Simulation summary

compound  space group  case  measured  theory  remark  result
Ta₂Ni₂Mg₂O₉  P3̄c1  -  -  r2SCAN+U+rVV10  -  energy of formation -2.65 eV per atom
MgZn2Te3  Cc  -  -  r²SCAN  -  energy of formation -0.72 eV per atom
Nb₂Zr₂C₃  R3̄m  -  -  r²SCAN  -  net moment 0.00 μB per atom
Zr₄N  Cmce  -  -  GGA-PBEsol  -  shear modulus 58 GPa; Young's modulus 150 GPa
GaTeI  Pnnm  -  -  r2SCAN+rVV10  -  volume 34.7 Å³ per atom
Hg₃SeS₂  Cc  -  -  r2SCAN+rVV10  -  shear modulus 13 GPa; Young's modulus 36 GPa
Al₁₃Fe₃  R3c  -  -  r²SCAN  -  energy of the cheapest swap of two unlike atoms 0.99 eV
Y2AsO  R-3m  -  -  r²SCAN  -  energy of formation -2.24 eV per atom
MoCu₂O₄  Fddd  -  -  the study of doping limits (r2SCAN, against HSE06's band edges)  -  n-type doping limit below the conduction-band bottom 1.26 eV; p-type doping limit above the valence-band top -0.09 eV
Mg₃CaSi₄O₁₂  C2  -  -  GW (G0W0 from r2SCAN)  -  calculated band gap 8.30 eV
ZnPtCa  Cmcm  -  -  r²SCAN  -  energy of formation -0.81 eV per atom
WLa₆O₁₂  R3̄  N interstitial defect (Nᵢ)  -  the study of a defect (r2SCAN, against HSE06's band edges)  -  defect's formation energy in mid-gap, under the growth that favours it 4.13 eV; interstitial's formation energy in mid-gap, from its element 3.10 eV
(011̄2)-oriented W₃V₈Ti surface  P3m1  -  -  r²SCAN  -  surface energy 3.06 J/m²
gamma-BeLi₂SiO₄  -  -  -  an optimally tuned hybrid (PBE-based)  -  calculated excess of the least direct gap over the band gap, by the optimally tuned hybrid 0.00 eV; tuned share of exact exchange at short range 37.1 %; spread of the Wannier function that it's tuned on 0.83 Å²
Ga₉Ni₁₃  C2/m  -  -  r²SCAN  −0.41 eV on another face  adsorption energy of N by r2SCAN -0.09 eV
Li3CoMn2O6  C2  (10-1) surface  -  the study of adsorption in HSE06+D4 (starting from r2SCAN's structures)  -  adsorption energy of CO by HSE06+D4 -0.51 eV; adsorption energy of H2O by HSE06+D4 -0.91 eV; adsorption energy of CO less that of H2O by HSE06+D4 0.40 eV
ScNiB2  Pnma  (001) surface  -  the study of adsorption in HSE06+D4 (starting from r2SCAN's structures)  -  adsorption energy of H by HSE06+D4 -0.67 eV; adsorption energy of CO by HSE06+D4 -2.48 eV; adsorption energy of H less that of CO by HSE06+D4 1.81 eV
α-SrSiO3  C2/c  (10-1) surface  -  r2SCAN+rVV10  -  semilocal electron affinity 2.01 eV; semilocal ionisation energy 7.26 eV
La2B4O9  P-1  -  -  the study of doping limits (r2SCAN, against HSE06's band edges)  -  n-type doping limit below the conduction-band bottom 1.60 eV
Au2TeS  Cm  -  -  r²SCAN  -  energy of the cheapest swap of two unlike atoms 1.64 eV
Ba5Ge2N6  C2/c  V on Ge's site  -  a hydrogen-like model (on r2SCAN's band mass)  a hydrogen-like estimate  defect's donor level, below the conduction-band bottom 0.01 eV; defect's deepest level, from the nearer band edge 0.01 eV
Al₄CO₄  Cmc2₁  -  formation enthalpy = -2303 kJ/mol (powder, 298.15 K, vapour pressure measurements)  r2SCAN+rVV10  -  energy of formation -2.53 eV per atom
SnNi₂  P6₃/mmc  -  -  r²SCAN  -  net moment 0.00 μB per atom
ordered Mg₀.₂Hg₀.₈Te  I4̄  neutral Hg monovacancy (V_{Hg})  -  r2SCAN+rVV10  -  change of the net moment by a vacancy 0.00 μB